DFT results

Task: estimate the DFT-LDA result for rhombohedral PdCo in R-3m.
Answer: density of states within about 0.2 eV of the Fermi energy 1.197 states/eV per atom, average Fermi velocity 3.310 10⁵ m/s, spin polarisation of the electronic states near the Fermi level -76.18 % and maximum spin magnetic moment on a single atom 1.872 μ_B
When Co0.5Pd0.5 (alloy, Fm-3m) is measured, the ordered moment is 1.97 μB (for Co, magnetic diffuse neutron scattering).

Q: What does PBE+D3(BJ) give for rhombohedral ordered In0.5Ga0.5P (11-20) in R-3m (film thickness 7.6 Å)?
A: The density of states within about 0.2 eV of the Fermi energy is 0.293 states/eV per atom.

Q: What does DFT (PBE) give for a two-dimensional structure of monoclinic SnHfZr2Te8 in P2/m (layer count 2)?
A: The density of states within about 0.2 eV of the Fermi energy is 0.324 states/eV per atom.

Q: What does r2SCAN meta-GGA give for tetragonal Al4Ba (100) in I4/mmm (film thickness 9.1 Å) (remark: doubtful)?
A: The density of states within about 0.2 eV of the Fermi energy is 0.456 states/eV per atom.